Simulation summary

At the r²SCAN level, CoTa2O6 (P42/mnm) (spins ferromagnetic) shows a V/N of 11.4 A^3/atom. In the lab, CoTa2O6 (P42/mnm) shows a volume of 11.43 Å³/atom (diffraction).
At the r2SCAN+rVV10 level, cubic Co$_2$Nb (Fd$\bar{3}$m) shows a V/N of 12.3 A^3/atom. In experiments on it, the volume is 12.95 Å³/atom (diffraction).